With PBEsol+DMFT at 600 K, paramagnetic, we obtain for MgMnVTe3 [P-6m2] a maximum instantaneous local moment along a single axis (DMFT) of 4.79 μB, a largest long-lived local moment of the paramagnet along a single axis from dynamical mean-field theory of 4.8 μB and a paramagnetic DFT+DMFT gap of 0.7 eV.
With r²SCAN+rVV10, we obtain for Pb2 Rb2 Se3 [I2₁3, cubic] a D_calc of 5.08 g/cc and a cohesion energy of 3.17 eV per atom.
Calculations on Cr1 Mo2 O5 [P1̄, triclinic] with r²SCAN+U (remark: the magnetic order is undecided) yield a largest local moment of 2.39 μB, a J_s of 0.25 T and an energy by which FM order is favored over the best competing order of -40 meV per magnetic atom.
With GGA-PBE, we obtain for B1 S1 Ti2 [P6₃/mmc, hexagonal] a formation energy from the elements of -1.10 eV per atom.
With r²SCAN, we obtain for C2 Ta3 [P6₃/mmc, hexagonal] a D_calc of 14.78 g/cc, an energy relative to competing phases of 58 meV/atom, a cohesion energy of 8.47 eV per atom and a Fermi-level density of states of 0.48 per eV per atom.
Calculations on Cd1 H2 O2 [P31m, trigonal] with r²SCAN+D3 yield a mean atomic volume of 9.9 Å3/atom. In the lab, Cd1 H2 O2 (Cm) shows a volume of 9.85 Å³/atom (diffraction).
Calculations on C1 Cr2 Pr2 Si4 [Cmmm, orthorhombic] (non-spin-polarized) with GGA-PBE yield a compression modulus of 129 GPa.
Calculations on Au1 Ce1 Sb2 [P4/nmm, tetragonal] with r²SCAN yield a largest local moment of 0.86 μB. In the lab, it shows an ordered moment of 1.8 μB (for Ce, give or take 0.2, the amplitude of a sinusoidal spin-density wave, at 2 K, by neutron diffraction, on a single crystal).
With HSE, we obtain for Cs1 F6 La1 Tl2 [P3̄m1, trigonal] a calculated band gap of 5.20 eV.
With r²SCAN, we obtain for Be4 Cr1 Fe1 [F4̄3m, cubic] (non-spin-polarized) a formation energy from the elements of -0.06 eV per atom.
With GGA-PBE, we obtain for Pd8Al [I4/mmm] a D_calc of 10.74 g/cc, a cohesion energy of 3.98 eV per atom and a Fermi-level density of states of 1.27 per eV per atom.
Calculations on TlBa2SbTe4 [C2/m] with r²SCAN+rVV10 yield a D_calc of 6.06 g/cc, an energy relative to competing phases of 98 meV/atom and a cohesion energy of 3.53 eV per atom.
With HSE, we obtain for Ag1 B1 K2 Se4 [P1̄, triclinic] a calculated lowest direct bandgap of 2.54 eV.
With r²SCAN+rVV10, we obtain for Cu1 Ga1 Mn2 [F4̄3m, cubic] a largest local moment of 3.67 μB, a J_s of 0.06 T, a Fermi-level spin polarization magnitude of 18 % and an energy by which FM order is favored over the best competing order of -222.8 meV per magnetic atom.
With r²SCAN, we obtain for LiSc2Al3 [R-3m] a net spin moment of 0.00 Bohr magnetons per atom.
Calculations on Pd1 Sc1 Th1 [Pnma, orthorhombic] with r²SCAN yield a QTAIM atomic charge q(Pd) of -2.33 e.